Simulation summary

We ran SevenNet-0 (machine-learned potential) on TiAlO3 [Pnma] and found that its shear modulus (Hill average) is 88.53 GPa, its Young's modulus (Hill average) is 232.4 GPa, its highest zone-centre vibration of the computed cell is 682.9 cm⁻¹, its energy of mixing from Al2O3 and Ti2O3 in the Pbcn structure is 63.22 meV/atom, its Poisson's ratio (Hill average) is 0.312 and its longitudinal speed of sound in a polycrystal is 8.579 km/s.
When hexagonal tungsten silicide is calculated with r2SCAN, the shear modulus (Hill average) is 165.1 GPa, the Young's modulus (Hill average) is 402.1 GPa, the elastic constant C11 is 464.2 GPa, the elastic constant C12 is 82.65 GPa, the elastic constant C13 is 150.4 GPa and the elastic constant C33 is 446.1 GPa. Measurements on WSi2 (I4/mmm) find a shear modulus of 204 GPa. Measurements on WSi2 (tetragonal, I4/mmm) find a Young's modulus of 438 GPa.
We ran MACE-MPA-0 (machine-learned potential) on HfTi3Bi2P2 [P3m1] and found that its shear modulus (Hill average) is 58.56 GPa, its Young's modulus (Hill average) is 149.5 GPa, its elastic constant C11 is 158.9 GPa, its elastic constant C12 is 68.87 GPa, its elastic constant C13 is 94.71 GPa and its elastic constant C33 is 177.9 GPa.
When Co2Cu5 [I4/mmm] is calculated with MACE-MPA-0 (machine-learned potential), the shear modulus (Hill average) is 58.59 GPa, the Young's modulus (Hill average) is 154.4 GPa, the elastic constant C11 is 236.3 GPa, the elastic constant C12 is 59.05 GPa, the elastic constant C13 is 119.5 GPa and the elastic constant C33 is 202.7 GPa.
When Sr3STeSe [P2/m] is calculated with SevenNet-0 (machine-learned potential), the shear modulus (Hill average) is 20.32 GPa, the Young's modulus (Hill average) is 51.88 GPa, the highest zone-centre vibration of the computed cell is 208.2 cm⁻¹, the Poisson's ratio (Hill average) is 0.277, the longitudinal speed of sound in a polycrystal is 3.919 km/s and the transverse speed of sound in a polycrystal is 2.178 km/s.
We ran PET-OMat-S (machine-learned potential) on Mn3FeZn2Al2 [Fmmm] and found that its shear modulus (Hill average) is 68.41 GPa, its Young's modulus (Hill average) is 171.5 GPa, its highest zone-centre vibration of the computed cell is 330.3 cm⁻¹, its energy of mixing from Fe2ZnAl and Mn2ZnAl in the P4/mmm structure is -4.611 meV/atom, its Poisson's ratio (Hill average) is 0.254 and its longitudinal speed of sound in a polycrystal is 5.693 km/s.
When Zr4Mn [I4/m] is calculated with MACE-MPA-0 (machine-learned potential), the shear modulus (Hill average) is 23.57 GPa, the Young's modulus (Hill average) is 65.24 GPa, the elastic constant C11 is 132.2 GPa, the elastic constant C12 is 66.20 GPa, the elastic constant C13 is 71.07 GPa and the elastic constant C33 is 167.3 GPa.
We ran MACE-MPA-0 (machine-learned potential) on Sc2ZrIn [I4/mmm] and found that its shear modulus (Hill average) is 35.66 GPa, its Young's modulus (Hill average) is 90.04 GPa, its elastic constant C11 is 95.52 GPa, its elastic constant C12 is 60.92 GPa, its elastic constant C13 is 43.04 GPa and its elastic constant C33 is 87.87 GPa.
When orthorhombic perovskite scandium orthoaluminate is calculated with r2SCAN, the shear modulus (Hill average) is 131.6 GPa, the Young's modulus (Hill average) is 331.2 GPa, the Poisson's ratio (Hill average) is 0.258, the longitudinal speed of sound in a polycrystal is 9.702 km/s, the transverse speed of sound in a polycrystal is 5.537 km/s and the elastic Debye temperature is 871.8 K. When it is measured, the shear modulus is 140 GPa (perovskite, isotropic aggregate), the longitudinal speed of sound is 9.25 km/s (polycrystal, bulk density 4.15 g/cm3) and the transverse speed of sound is 5.72 km/s (perovskite, isotropic aggregate).
We ran r2SCAN on SrCa7N4H4 [R3m] and found that its shear modulus (Hill average) is 41.50 GPa, its Young's modulus (Hill average) is 100.0 GPa, its energy of mixing from Sr2NH and Ca2NH in the Fd-3m structure is 8.289 meV/atom, its Poisson's ratio (Hill average) is 0.205, its longitudinal speed of sound in a polycrystal is 6.443 km/s and its transverse speed of sound in a polycrystal is 3.923 km/s.
We ran PBEsol on CuInSTe [Cc] and found that its shear modulus (Hill average) is 23.48 GPa, its Young's modulus (Hill average) is 62.51 GPa, its Poisson's ratio (Hill average) is 0.331, its longitudinal speed of sound in a polycrystal is 4.051 km/s and its transverse speed of sound in a polycrystal is 2.035 km/s.
We ran PBEsol on Ta3Nb4N7 [P3m1] and found that its shear modulus (Hill average) is 240.4 GPa, its Young's modulus (Hill average) is 586.2 GPa, its elastic constant C11 is 634.0 GPa, its elastic constant C12 is 216.8 GPa and its elastic constant C13 is 153.3 GPa.